According to r2SCAN+D3(BJ), AlB7N8 (space group Pmm2) has a unit-cell edge length a of 2.558 Å, a unit cell dimension b of 6.636 Å, a unit-cell parameter c of 9.011 Å, a mass per unit volume of 2.330 g/cm3 and a mean distance to the closest neighbouring atom of 1.459 Å.
At the DFT-PBEsol level, a sheet of gallium(II) telluride (in the GaSe lattice) shows a CBM depth below vacuum of 3.66 eV.
According to DFT-PBEsol, gallium (space group C2/c) has a volume of 18.2 Å3/atom. When it is measured, the volume is 18.54 Å³/atom (248 K, diffraction).
According to DFT-PBEsol, GdGa2AlO6 (space group Cm) has a volume of 11.9 Å3/atom.
At the SevenNet-l3i5 (machine-learned potential) level, Al4ZrC4 (space group P-3m1) shows a volume of 12.0 Å3/atom.
At the DFT-PBEsol level, MnFe4Co3 (space group Pm) (-1% [001] uniaxial strain) shows a volume of 11.0 Å3/atom.
At the DFT-PBEsol level, B12GeC2 (space group Cm) (+2.4% [001] uniaxial strain) shows a unit-cell edge length a of 8.911 Å, a unit cell dimension b of 5.678 Å, a unit-cell parameter c of 5.711 Å, a mass per unit volume of 3.085 g/cm3, a mean distance to the closest neighbouring atom of 1.665 Å and a shortest Ge nearest-neighbour distance of 2.025 Å.
At the PET-OMat-S (machine-learned potential) level, Al6N5P (space group P3m1) shows a Voigt–Reuss–Hill shear modulus of 90.35 GPa, a polycrystalline Young's modulus (Hill) of 226.6 GPa, an elastic stiffness coefficient c11 of 263.8 GPa, an elastic stiffness coefficient c12 of 81.81 GPa, an elastic stiffness coefficient c13 of 96.10 GPa and an elastic stiffness coefficient c33 of 311.4 GPa.
According to DFT-PBE, Au3Bi3In2Sn (space group P3m1) (ε_biax = +3% in the (0001) plane, all other strains zero) (remark: doubtful) has an E_strained − E_unstrained of 18.14 meV per atom.
At the r2SCAN+D4 level, CsLuC2O6 (space group C2/c) (+2% [100] uniaxial strain) shows a calculated lowest direct bandgap of 5.236 eV.
According to SevenNet-l3i5 (machine-learned potential), LN (space group C2/m) has a volume of 12.9 Å3/atom. When LiNbO3 (R3c) is measured, the volume is 10.62 Å³/atom (300 K, diffraction).
At the DFT-PBEsol level, wurtzite cadmium sulphide (space group P63mc) (+1.2% (0001) biaxial strain) shows an E_strained − E_unstrained of 1.794 meV per atom and a half-trace of the in-plane stress tensor (compression negative) of 1.123 GPa.
According to DFT-PBE, α-cesium chloride (space group Pm-3m) (+1.5% (001) biaxial strain) has an ε∞ (isotropic average) of 2.698 and a wavenumber of the lowest-lying optical phonon at the Brillouin zone centre (negative if imaginary) of 67.49 1/cm. As measured, unstrained CsCl (Pm-3m) has an electronic permittivity of 2.63 (290 K).
At the rev-vdW-DF2 level, B2NP (space group P-6m2) shows a unit-cell edge length a of 2.920 Å, a unit-cell parameter c of 6.648 Å, a mass per unit volume of 2.253 g/cm3 and a mean distance to the closest neighbouring atom of 1.686 Å.
According to mBJ, Sn2GeSiO8 (space group C2/m) has an electron effective mass of 0.28 m0.
At the DFT (r2SCAN) level, GeSb2Se4 (space group I-4m2) shows a unit-cell edge length a of 5.698 Å, a unit-cell parameter c of 11.26 Å, a mass per unit volume of 5.742 g/cm3 and a mean distance to the closest neighbouring atom of 2.818 Å.
At the PET-OMat-S (machine-learned potential) level, LaAg2 (space group P6/mmm) (remark: without LO-TO splitting) shows a top zone-centre optical mode of 141 1/cm.
At the DFT-PBE level, YGe2SbTe5 (space group P3m1) (P3m1 order with 10% unlike pairs) shows a near-Fermi-level density of states (DOS, window half-width ≈ 0.4 eV) of 0.504 states/eV per atom.
According to DFT-PBEsol, cadmium telluride (+0.5% [111] uniaxial strain) has a unit-cell edge length a of 6.498 Å, a mass per unit volume of 5.811 g/cm3, a mean distance to the closest neighbouring atom of 2.813 Å, a shortest Te nearest-neighbour distance of 2.813 Å, a d_max from Te to its first coordination shell of 2.816 Å and a mean transverse strain ε_trans of -0.148 %. Measurements on unstrained CdTe (cubic, F-43m) find a density of 5.86 g/cm³. Measurements on unstrained CdTe (zincblende, F-43m) find a = 6.481 Å (300 K).
At the DFT-PBE level, A15 Mo3Ga (+0.75% (001) biaxial strain) shows a calculated bandgap energy of 0.00 eV. Experiment gives unstrained Mo3Ga (A15, Pm-3n) a band gap of 0 eV (a metal, no gap).
According to DFT (r2SCAN), Ba3Nb2VO9 (space group P-3m1) has a highest spin magnetic moment among all atomic sites of 2.340 μ_B.
At the LDA+U level, Mg3ZnO4 (space group Cmmm) shows a calculated bandgap energy of 3.35 eV.
At the DFT (LDA) level, Mn3Fe5 (space group Cmm2) (shear strain of +6.75% between the [100] and [001] directions) shows a near-Fermi-level density of states (DOS, window half-width ≈ 0.2 eV) of 1.430 states/eV per atom, a spin polarisation in the vicinity of the Fermi level of 34.31 % and a highest spin magnetic moment among all atomic sites of 2.079 μ_B.
According to optB88-vdW, zircon-type hafnium orthosilicate has a directionally averaged hole effective mass (harmonic mean) of 2.323 m0.